Simulation summary

With r2SCAN+D3(BJ), we obtain for ZrNbSn2Se8 (space group Pm) a cell volume per atom of 25.7 Å3/atom.
With rVV10, we obtain for Ga3In3S2Te4 (space group Cm) a cell volume per atom of 31.6 Å3/atom.
Calculations on Mg4Pt2PdZn (space group C2/m) with PET-MAD-S 1.6 (machine-learned potential) yield a cell volume per atom of 15.8 Å3/atom.
With HSE06, we obtain for AlGaIn2Te4 (space group I-42m) a cell volume per atom of 30.9 Å3/atom.
Calculations on Pt2ScGe (space group Cmcm) with PBEsol yield a cell volume per atom of 16.3 Å3/atom.
With r2SCAN+D3(BJ), we obtain for ScS3 (space group P2_1/m) a cell volume per atom of 17.3 Å3/atom.
With vdW-DF3-opt1, we obtain for TiTa5NiPt (space group Pmm2) a cell volume per atom of 16.3 Å3/atom.
With r²SCAN, we obtain for RbInBr2 (space group C2/c) a cell volume per atom of 38.5 Å3/atom.
Calculations on MnFrBr3 (space group P6_3/mmc) with r²SCAN (remark: not the ground state) yield a cell volume per atom of 34.3 Å3/atom.
With PBEsol, we obtain for RhCoV5Nb (space group Pmm2) a cell volume per atom of 13.3 Å3/atom.
With r²SCAN, we obtain for K2In2AsP (space group P-1) a cell volume per atom of 30.2 Å3/atom.
When NaO (P-62m) is measured, the volume is 12.48 Å³/atom (diffraction). Calculations on NaO (space group Immm) with HSE06 yield a cell volume per atom of 13.1 Å3/atom.
With PET-MAD-S 1.6 (machine-learned potential), we obtain for Nb3TaLi2Na2Te8 (space group Cm) a cell volume per atom of 24.2 Å3/atom.
Calculations on Ga2PAs (space group P2_1/m) with GFN1-xTB (tight binding) yield a cell volume per atom of 24.4 Å3/atom.
With HSE06, we obtain for BeGeAs2 (space group I-42d) a cell volume per atom of 19.7 Å3/atom.
With r²SCAN, we obtain for In2Ga2PSb3 (space group P3m1) a cell volume per atom of 29.6 Å3/atom.
Calculations on CdGePAs (space group I2_12_12_1) with HSE06 yield a cell volume per atom of 23.9 Å3/atom.
With LDA, we obtain for Y2Sc2GeBiTe2 (space group P2/m) a cell volume per atom of 25.6 Å3/atom.
Calculations on ZnAu3Ba4 (space group Pmm2) with r²SCAN yield a cell volume per atom of 34.3 Å3/atom.
In experiments on In (I4/mmm), the volume is 26.14 Å³/atom (diffraction). With r2SCAN-L, we obtain for In (space group I4/mmm) a cell volume per atom of 27.3 Å3/atom.
Calculations on In4Rh5Mn (space group P4/mmm) with MACE-MPA-0 (machine-learned potential) yield a cell volume per atom of 16.4 Å3/atom.
With PBEsol, we obtain for NaGe6 (space group Cmcm) a cell volume per atom of 22.1 Å3/atom.
With PBEsol, we obtain for Pb2SnSi3C4Ge2 (space group P1) a cell volume per atom of 17.1 Å3/atom.
Calculations on Al3Ag2Sc (space group P6/mmm) with r²SCAN yield a cell volume per atom of 17.8 Å3/atom.
With PBEsol, we obtain for Co5Ti (space group Cm) a cell volume per atom of 10.9 Å3/atom.
With PBEsol, we obtain for Rh12TiAl3 (space group Fmm2) a cell volume per atom of 13.7 Å3/atom.
With PET-OMat-S (machine-learned potential), we obtain for SnFeLa2O6 (space group R-3) (remark: not the ground state) a cell volume per atom of 13.6 Å3/atom.
Calculations on InPd6Zr (space group P4/mmm) with HSE06 yield a cell volume per atom of 16.0 Å3/atom.
Calculations on BiSr2I (space group R-3m) with PBEsol yield a cell volume per atom of 39.5 Å3/atom.
Calculations on Al3Au2PtTi2Hf (space group Amm2) with PBEsol yield a cell volume per atom of 16.7 Å3/atom.
Calculations on Pd2CrO6 (space group C2/m) with rVV10 yield a cell volume per atom of 11.6 Å3/atom.
In the lab, CsO4Br (I41/amd) shows a volume of 20.42 Å³/atom (diffraction). Calculations on CsO4Br (space group I4_1/amd) with r2SCAN+D3(BJ) yield a cell volume per atom of 19.8 Å3/atom.